TlBiP2Se6 (P21/c): theory against experiment

Band gap. Calculations give 1.49 eV with r2SCAN+rVV10 and 1.82 eV with hybrid DFT (HSE06). Measurements give 1.27 eV (powder, 295 K, diffuse reflectance).

Volume. Calculations give 26.72 Å³/atom with r2SCAN+rVV10. Measurements give 26.17 Å³/atom (293 K, diffraction) and 26.36 Å³/atom (273 K, diffraction).